First-principles data

C10H7BrClNO [P-1] by r²SCAN+rVV10 => atomic volume 11.3 Å^3/atom; vs experiment: volume 12.22 Å³/atom (291 K, diffraction)
HfFe4B2 [P42/mnm, #136] by r2SCAN => atomic volume 10.8 Å^3/atom
TiCrAlC [P63mc, #186] by r2SCAN => atomic volume 12.5 Å^3/atom
NaSm(SeO3)(SeO4) [P21/c, #14] by r2SCAN => atomic volume 13.8 Å^3/atom; vs experiment: volume 13.85 Å³/atom (diffraction)
Sn3SbSe2 [Pnma, #62] by r²SCAN+rVV10 => atomic volume 28.0 Å^3/atom
CsDy(SO4)2 [P-3] by r2SCAN => atomic volume 17.9 Å^3/atom
Fe5(TeO3)6Cl2 [P1, #1] by r²SCAN+U+rVV10 => atomic volume 14.0 Å^3/atom
Y3Rh4Zn [P4/mmm] by r2SCAN => atomic volume 18.2 Å^3/atom